First-principles data

## PtNiGeSi (space group Pmn2₁, orthorhombic)
MACE-MPA-0 (machine-learned potential) results
remark: without LO-TO splitting
highest-frequency Γ mode without LO–TO splitting: 329 1/cm

## beta-lead difluoride
LDA results
remark: without LO-TO splitting
highest-frequency Γ mode without LO–TO splitting: 262 1/cm
experiment: highest zone-centre phonon = 257 cm⁻¹ (300 K, Raman scattering)

## Sr2TaSnO6 (space group P4/mmm), at 10 GPa
GGA-PBE results
dilatation ΔV/V: -7.696 %

## YVN₂Br₂ (space group R3m, rhombohedral)
PET-OMAD-S+D3(BJ) (machine-learned potential) results
remark: without LO-TO splitting
highest-frequency Γ mode without LO–TO splitting: 796 1/cm

## GaSb (gallium(III) antimonide) (space group P6₃mc, hexagonal), on the lattice of InSb
PW91 results
computed bandgap energy: 0.00 eV
experiment: unstrained GaSb (F-43m): band gap = 0.73 eV (298 K)

## Re₂Se₄Cl₅ (space group P1, triclinic)
rev-vdW-DF2 results
average volume per atom: 26.9 A^3/atom

## rutile titania (space group P4₂/mnm, tetragonal), +2.25% biaxial strain in the (001) plane
WC results
minimum optical phonon frequency ω_min at the Γ point (imaginary modes negative): -55.15 1/cm

## PtCu₄ (space group Immm, orthorhombic)
GGA-PBEsol results
electronic density of states near the Fermi level (within about 0.2 eV): 0.365 states/eV per atom

## WS₂ (tungsten disulphide), ultrathin sheet, +0.5% biaxial strain in its plane
PET-MAD-S 1.6+D3(BJ) (machine-learned potential) results
total energy per atom referenced to zero strain: 0.918 meV atom⁻¹
avg. in-plane σ2D (tension > 0): 0.999 N/m

## B1 vanadium monocarbide
LDA results
electronic density of states near the Fermi level (within about 0.2 eV): 0.533 states/eV per atom
Fermi-surface average of vF: 4.881 10⁵ m/s

## Rb2TiF6 (space group P-3m1)
GGA-PBE results
bulk modulus B0: 21 GPa

## LuAgSe2 (space group P212121)
r²SCAN results
CBM effective mass: 0.69 m₀

## MnPtGe (space group P6₃/mmc, hexagonal), spins ferromagnetic
GGA-PBE results
magnetization M: 1.20 Bohr magnetons per atom
experiment: MnPtGe (P-62c): saturation moment per atom = 1.1 μB (powder, 1.8 K, SQUID magnetometry)

## GaVS2Se2 (space group P-4m2)
vdW-DF-cx results
electronic density of states near the Fermi level (within about 0.2 eV): 0.494 states/eV per atom
spin polarization near EF: 59.89 %
max. atomic spin moment ms: 1.052 μ_B

## KCoO₄ (space group I4₁/a, tetragonal)
GGA-PBE results
ρ: 2.659 g/cc
mean nearest-neighbor separation: 1.847 Å
a: 5.414 Å
lattice parameter c: 13.81 Å
Co-site bond length averaged over the 4 nearest neighbours: 1.637 Å

## Sr₂AgInO₄ (space group P4/mmm, tetragonal)
PW91 results
direction-averaged hole mass mh (harmonic mean): 0.631 m₀

## MgCo₂O₃ (space group P3m1, trigonal)
MACE-MPA-0 (machine-learned potential) results
minimum optical phonon frequency ω_min at the Γ point (imaginary modes negative): 62.39 1/cm

## Ba₃Zr₂TiO₉ (space group P4/mmm, tetragonal)
GGA-PBEsol results
computed min. direct gap: 2.039 eV

## AuHgSn₈ (space group C222, orthorhombic)
PET-MAD-S 1.6 (machine-learned potential) results
Voigt–Reuss–Hill shear modulus: 9.94 GPa
Hill Young's modulus EH: 28.02 GPa

## GeSi₅N₈ (space group R3̄m, rhombohedral), -1.5% biaxial strain in the (0001) plane
PET-OMat-S+D3(BJ) (machine-learned potential) results
total energy per atom referenced to zero strain: 9.839 meV atom⁻¹
half-trace of the in-plane stress tensor (compression negative): -12.73 GPa

## TiMoTe₄ (space group P6̄m2, hexagonal), +3% biaxial strain in the (0001) plane
GGA-PBEsol results
computed bandgap energy: 0.00 eV

## CuGaSe₂ (copper gallium selenide) (space group P6₃/mmc, hexagonal), -1.5% biaxial strain in the (0001) plane
GGA-PBEsol results
out-of-plane strain normal to (0001): 0.522 %

## Mn₂AsBr (space group P3m1, trigonal), on the lattice of Mn2PBr
rVV10 results
magnetization M: 0.00 Bohr magnetons per atom

## Ga3B3N4P2 (space group P3m1), at 1.5 GPa
rev-vdW-DF2 results
dilatation ΔV/V: -3.442 %